* Na7Ag5Sb4O16 [P2, monoclinic]: HSE06 theoretical smallest direct gap 2.379 eV
* CuGe2P3 [Cc, monoclinic]: revM11 theoretical smallest direct gap 5.244 eV [measured: CuGe2P3 (E1, F-43m): optical gap = 0.9 eV (powder, 300 K, diffuse reflection)]
* InGa4AlP6 [Pmm2, orthorhombic], +3% strain along [001], no Poisson relaxation: HSE06 theoretical smallest direct gap 2.258 eV, hole mass (harmonic mean over directions) 0.248 m_e, energy relative to the unstrained cell 7.650 meV/atom, uniaxial stress, positive in tension 3.907 GPa
* TiNiPb [F-43m, cubic], at the lattice parameters of TiPtPb: r2SCAN0 theoretical smallest direct gap 2.078 eV, largest spin moment on one atom 0.000 μB
* SiS2 [P6322, hexagonal]: r2SCAN theoretical smallest direct gap 2.103 eV
* CuCPS [R3m, rhombohedral]: AM05 theoretical smallest direct gap 1.731 eV
* Li2CaPbCl6 [R3, rhombohedral], -3% [0001] uniaxial strain: HSE06 theoretical smallest direct gap 5.138 eV, energy relative to the unstrained cell 1.895 meV/atom, uniaxial stress, positive in tension -0.723 GPa
* LiCa2CuO4 [P4/mmm, tetragonal]: HSE06 theoretical smallest direct gap 2.419 eV
* La6Mn2InGaS14 [P3, trigonal], ISPIN = 1: HISS theoretical smallest direct gap 2.031 eV, energy relative to the ferromagnetic start 3407 meV per Mn atom
* BiNbO4 [C2/c, monoclinic], ε_biax = -1.5% in the (010) plane: HSE06 theoretical smallest direct gap 3.818 eV, energy relative to the unstrained cell 6.077 meV/atom, mean in-plane stress, positive in tension -4.752 GPa [measured: BiNbO4 (P-1): optical gap = 3.36 eV (at an unstated temperature, by diffuse reflectance, on a polycrystal)]
* CsRbV2N4 [F-43m, cubic], ε_biax = -2.4% in the (001) plane: HSE06 theoretical smallest direct gap 1.252 eV, energy relative to the unstrained cell 9.080 meV/atom, mean in-plane stress, positive in tension -3.416 GPa
* InTe [C2/m]: r2SCAN theoretical smallest direct gap 1.083 eV [measured: InTe (tetragonal TlSe-type, I4/mcm): band gap = 0.4 eV (77 K, scanning tunnelling spectroscopy)]
* Ca3Ga2O6 [R-3c, rhombohedral]: HSE06 theoretical smallest direct gap 3.908 eV
* NaSrHgBi [F-43m, cubic]: mTASK theoretical smallest direct gap 1.479 eV
* Ba2GeSe2S2 [P21/m, monoclinic], at the lattice parameters of Ba2SiSe2S2: evGW0@PBEsol theoretical smallest direct gap 3.234 eV
* Li2Ga2Se3Te [C2, monoclinic]: HSE06 theoretical smallest direct gap 2.938 eV, hole mass (harmonic mean over directions) 0.456 m_e